With r2SCAN+D4, we obtain for Cs2Cd2F4BrCl (I4mm) a volume of 25.7 Å³ per atom.
Calculations on TiCoSi (P-62m) (+1.2% uniaxial strain along [11-20]) with OFR2 yield a volume of 12.7 Å³ per atom.
Calculations on tetragonal RhPt4Al5 (P4/m) with PET-MAD-S 1.6 (machine-learned potential) yield a volume of 14.3 Å³ per atom.
With PBEsol, we obtain for tetragonal HfPbO4 (I41/a) a volume of 11.9 Å³ per atom.
With r2SCAN+SOC, we obtain for cubic Sc2RuPd (Fm-3m) a volume of 16.9 Å³ per atom.
Calculations on tetragonal BaNbNO2 (P4mm) with HSE06 yield a volume of 14.6 Å³ per atom.
With optB88-vdW, we obtain for orthorhombic FrPdH (Cmcm) a volume of 27.2 Å³ per atom.
With SevenNet-l3i5 (machine-learned potential), we obtain for rhombohedral CuGaGe2O6 (R3) a volume of 10.2 Å³ per atom.
With HSE06, we obtain for tetragonal Ba2SrMgAg2 (I4/mmm) a volume of 36.0 Å³ per atom.
With HSE06, we obtain for monoclinic YLu3B4 (Cm) a volume of 17.3 Å³ per atom.
Calculations on rhombohedral YOsH6 (R-3m) with SCAN+rVV10 yield a volume of 8.3 Å³ per atom.
With HSE06, we obtain for cubic InScCu4 (F-43m) a volume of 14.8 Å³ per atom.
With r2SCAN+SOC, we obtain for CuMo5 (Cmmm) a volume of 15.2 Å³ per atom.
With MACE-MPA-0 (machine-learned potential), we obtain for tetragonal TaNbCo6Al4 (I4/mmm) (-1.5% biaxial strain in the (001) plane) a volume of 12.4 Å³ per atom.
With SevenNet-0 (machine-learned potential), we obtain for orthorhombic Ni5Sn (Cmmm) a volume of 12.2 Å³ per atom.
Calculations on monoclinic FeCo3Cu2 (P2/m) with PET-OMat-S (machine-learned potential) yield a volume of 11.3 Å³ per atom.
Calculations on ScHf4 (I4/m) with PBEsol yield a volume of 21.7 Å³ per atom.
Calculations on Li3SO4F (P-43m) with BLYP yield a volume of 10.8 Å³ per atom.
Calculations on monoclinic AcZn2PAs3N (Cm) with r2SCAN yield a volume of 21.1 Å³ per atom.
Calculations on tetragonal Co2HfSi2 (I4/mmm) (+1.5% biaxial strain in the (100) plane) with TM yield a volume of 13.2 Å³ per atom.
Calculations on cubic CdZrIrNi (F-43m) with rSCAN yield a volume of 16.3 Å³ per atom.
With r2SCAN, we obtain for rhombohedral ordered Cd0.75Hg0.25Te (R3m) (+0.75% uniaxial strain along [1-100]) a volume of 35.4 Å³ per atom.
With HSE06, we obtain for monoclinic In3GaN2As2 (Cm) a volume of 19.8 Å³ per atom.
When ZrAs (P63/mmc) is measured, the volume is 20.16 Å³/atom (diffraction). Calculations on TiP-type zirconium monoarsenide with HSE06 yield a volume of 20.2 Å³ per atom.
Calculations on orthorhombic MgHg4STe4 (Imm2) (-2% uniaxial strain along [001]) with HSE06 yield a volume of 32.5 Å³ per atom.
Calculations on HfNbN (Cmmm) with r2SCAN+SOC yield a volume of 14.5 Å³ per atom.
With SevenNet-0 (machine-learned potential), we obtain for monoclinic WGaS4 (C2/m) a volume of 20.2 Å³ per atom.
Calculations on rhombohedral KIBr2 (R-3m) with PBEsol yield a volume of 35.0 Å³ per atom.
Calculations on trigonal MgMn3Se3Te (P3m1) with HSE06 (remark: not the ground state) yield a volume of 27.9 Å³ per atom.
With r2SCAN, we obtain for Li2Ba2ZrS5 (C2/m) a volume of 23.5 Å³ per atom.
With PET-OMAD-S (machine-learned potential), we obtain for trigonal V4Au2CN (P-3m1) a volume of 12.0 Å³ per atom.
Calculations on Sr3InO (Pm-3m) with SevenNet-0 (machine-learned potential) yield a volume of 28.3 Å³ per atom.